DFT results

When cubic perovskite CsHgF$_{3}$ (space group Pm-3m, No. 221) is calculated with HSE06+D3(BJ), the theoretical smallest valence-to-conduction band gap at the same k-point is 4.499 eV. When W$_{2}$Mo$_{2}$GeSi$_{7}$ (space group Pm, No. 6) is calculated with MACE-MPA-0 (machine-learned potential), the B$_{0}$ is 265 GPa. We ran PBE on Ru$_{3}$Rh$_{2}$Al$_{5}$ (space group P4/mmm, No. 123) (+1% biaxial strain in the (100) plane) (remark: doubtful: it includes the strain energy of another functional's geometry) and found that its E$_{strain}$ is -3.930 meV atom⁻¹. We ran PET-OMat-S+D3(BJ) (machine-learned potential) on Ba$_{2}$AgSi$_{3}$ (space group Fddd, No. 70) (+1.2% uniaxial strain along [001]) and found that its atomic volume is 26.1 A^3/atom. Experimentally, unstrained Ba2AgSi3 (Fddd) has a volume of 26.30 Å³/atom (diffraction). We ran PET-OMAD-S+D3(BJ) (machine-learned potential) on WMoS$_{4}$ (space group P-6m2, No. 187) (+1.2% uniaxial strain along [11-20]) and found that its atomic volume is 16.5 A^3/atom. We ran PBEsol on La$_{2}$CoSnO$_{6}$ (space group P4/mmm, No. 123) (at 3 GPa) and found that its lattice parameter a is 3.917 Å, its lattice parameter c is 7.884 Å, its ρ is 7.572 g/cm3, its average nearest-neighbor distance ⟨d$_{NN}$⟩ is 2.070 Å, its shortest center-to-vertex distance in the Co coordination polyhedron is 1.909 Å and its largest Co–ligand distance in the first coordination shell is 1.958 Å. We ran MACE-MPA-0+D3(BJ) (machine-learned potential) on ZrSnS$_{3}$Se (space group P3m1, No. 156) (-2.4% biaxial strain in the (0001) plane) and found that its atomic volume is 22.2 A^3/atom. When InGaP2 (space group P3m1) is calculated with SevenNet-l3i5+D3(BJ) (machine-learned potential), the C$_{44}$ is 27.19 GPa, the Poisson's ratio (Voigt–Reuss–Hill average) is 0.282, the Vickers hardness (empirical model) is 4.899 GPa, the speed of sound (longitudinal, polycrystalline) is 4.875 km s⁻¹, the transverse acoustic velocity v$_{T}$ in polycrystalline form is 2.688 km s⁻¹ and the elastic-constant Debye temperature T$_{D}$ is 314.6 K. When TiSiO$_{4}$ (titanium orthosilicate) (space group P2, No. 3) (+1.5% shear strain between [100] and [001]) is calculated with WC (remark: doubtful), the conduction-band effective mass is 4.85 m_0. We ran PBE on Si$_{3}$Sn (space group P-4m2, No. 115) (+0.8% biaxial strain in the (001) plane) and found that its strain perpendicular to the (001) plane is -0.631 %. When CdPbO$_{2}$ (space group P4mm, No. 99) (at 1 GPa) is calculated with PBE0@PBE, the theoretical smallest valence-to-conduction band gap at the same k-point is 3.627 eV. When WMoCo$_{6}$ (space group P-6m2, No. 187) (+2% uniaxial strain along [0001], other dimensions held) is calculated with EAM (force field), the E$_{strain}$ is 4.562 meV atom⁻¹ and the stress along the uniaxial loading direction (positive for tension) is 5.769 GPa.